Calculations on InGaAl2N4 (Cm) with PBEsol yield a static dielectric constant κ of 10.1.

Calculations on a freestanding sheet of W₂Se₃S with PBEsol yield an average in-plane Young's modulus of the sheet of 131.3 N/m.

Calculations on ScAg4 (I4/m) with PET-OMat-S (machine-learned potential) yield an average volume per atom of 18.2 A^3/atom. Experiment gives it a volume of 17.58 Å³/atom (diffraction).

With rSCAN, we obtain for TlPbI₃ (Pm3̄m, #221) a formation energy from the elements of -0.76 eV/atom.